Computed values

Crystal, Space group, Case, Theory, Remark, Result, measured
ScZnIn2, P4/mmm, -, hybrid DFT (HSE06), -, elastic Debye temperature θD 313.1 K, -
ScHf2NbO8, I-4, -, MACE-MPA-0 (machine-learned potential), -, E_form -3.4 eV/atom, -
LaCuSb, I41md, -, DFT (PBEsol), -, softest optical mode frequency at q = 0 (negative if unstable) 48.02 cm⁻¹, -
ZnVAlO4, Imma, -, DFT (PBEsol), -, polycrystalline P-wave velocity 7.895 km s⁻¹; polycrystalline transverse sound velocity 4.108 km s⁻¹; elastic Debye temperature θD 637.0 K, -
HgGa4Sb4Te, R3m, -1% uniaxial strain along [11-20], DFT (r2SCAN), doubtful: the gap is so narrow that the bands may be crossed or inverted, calculated electronic band gap 0.1 eV, -
Mg3HfZr5N3, Cm, -, HISS, -, volume per atom 18 Å³/atom, -
AgInSe2, R-3m, +1.5% uniaxial strain along [1-100], DFT (r2SCAN), -, softest optical mode frequency at q = 0 (negative if unstable) 37.32 cm⁻¹, -
Ga7N2P2As3, R3m, -, PET-OMat-S (machine-learned potential), -, softest optical mode frequency at q = 0 (negative if unstable) 36.57 cm⁻¹, -
CsNa2RhCl6, R-3, at 6 GPa, DFT (r2SCAN), -, lattice parameter a 6.221 Å; c-axis length 20.92 Å; D_calc 3.513 g/cm³; nearest-neighbor distance averaged over all atoms 2.471 Å; smallest first-neighbour distance of rhodium 2.330 Å; maximum distance from Rh to its first-shell neighbors 2.330 Å, -
SrZnCuGe2, I-4m2, -, hybrid DFT (HSE06), without LO-TO splitting, ω_max(Γ) 227 cm⁻¹, -
ordered NbRhSb0.25P0.75, P-43m, -, DFT (PBEsol), -, polycrystalline P-wave velocity 5.175 km s⁻¹; polycrystalline transverse sound velocity 1.563 km s⁻¹; elastic Debye temperature θD 206.0 K, -
MgZn5CdO7, Cm, -, MACE-MPA-0 (machine-learned potential), -, polycrystalline transverse sound velocity 2.667 km s⁻¹; elastic Debye temperature θD 380.5 K, -
Sb4S5, P21, -, PET-OMAD-S+D3(BJ) (machine-learned potential), -, volume per atom 24 Å³/atom, -
silver(III) oxide (Ag2O3), Fdd2, "+3% uniaxial strain along [001], other dimensions held", DFT (r2SCAN), without LO-TO splitting, ω_max(Γ) 567 cm⁻¹, -
VWAgPt, Pmmm, -, hybrid DFT (HSE06), -, calculated electronic band gap 0.0 eV, -
ordered Ge0.5Si0.5TiSb, P-4m2, -, r2SCAN+D3(BJ), -, E_form -0.5 eV/atom, -
Ge2TeSe6, C2/m, -, r2SCAN+rVV10, -, softest optical mode frequency at q = 0 (negative if unstable) 48.31 cm⁻¹, -
Be4HgS5, R3m, -, evGW0@PBEsol, -, calculated minimum direct band gap 2.150 eV, -
Ba2WO5, Pnma, +3% uniaxial strain along [001], DFT (r2SCAN), -, softest optical mode frequency at q = 0 (negative if unstable) 43.62 cm⁻¹; ⟨ε∞⟩ 4.194; mean long-wavelength refractive index 2.048, -
silver aluminum selenide (AgAlSe2), P3m1, "+1.5% uniaxial strain along [1-100], other dimensions held", PBE0, -, "calculated minimum direct band gap 2.648 eV; E_strain 1.496 meV per atom; σ (uniaxial, tension positive) 1.452 GPa", unstrained AgAlSe2 (I-42d): band gap = 2.55 eV
In3Ga3AlSb7, R3m, -, DFT (r2SCAN), -, E_form -0.2 eV/atom, -
BeLiVO4, I-4, -, DFT (LDA), -, calculated electronic band gap 3.5 eV, -
NbAuAl2, P4/mmm, -1% biaxial strain in the (100) plane, DFT (PBEsol), -, electronic density of states near the Fermi level (within about 0.2 eV) 0.358 states/eV per atom; average vF 4.761 10⁵ m/s; E_strain 2.347 meV per atom; mean in-plane normal stress in the tension-positive convention -2.330 GPa, -
GaAl3P3As, Pmm2, -, GFN1-xTB (tight binding), -, volume per atom 22 Å³/atom, -
Au3SbSe4, P-43m, -, DFT (LDA), without LO-TO splitting, ω_max(Γ) 178 cm⁻¹, -
KAuO2, C2/m, -, DFT (PBEsol), -, volume per atom 17 Å³/atom, KAuO2 (Pmmm): volume = 15.75 Å³/atom (diffraction)
rock-salt silver chloride, -, -, PET-OMAD-S (machine-learned potential), -, volume per atom 20 Å³/atom, volume = 21.33 Å³/atom (diffraction)
ordered Zr0.5Ti0.5F2, Pm, -, PBEsol+DMFT, -, maximum long-time d-shell magnetic moment in the paramagnetic phase 0.000 μB; maximum equal-time d-shell moment 1.419 μB, -
Pt3AuInSn, P3m1, -, DFT (PBEsol), without LO-TO splitting, ω_max(Γ) 185 cm⁻¹, -
LaCoNiAs2, I-4m2, "-3% uniaxial strain along [001], other dimensions held", hybrid DFT (HSE06), doubtful, softest optical mode frequency at q = 0 (negative if unstable) 90.03 cm⁻¹, -
strontium orthotitanate (Sr2TiO4), Pbam, -, DFT (LDA), -, hole effective mass (harmonic mean over directions) 1.134 m0, -
CsCdTlCl6, P312, "+1.5% biaxial strain in the (0001) plane, other dimensions held", DFT (r2SCAN), -, nearest-neighbor distance averaged over all atoms 2.730 Å; smallest first-neighbour distance of cesium 3.546 Å; maximum distance from Cs to its first-shell neighbors 3.546 Å, -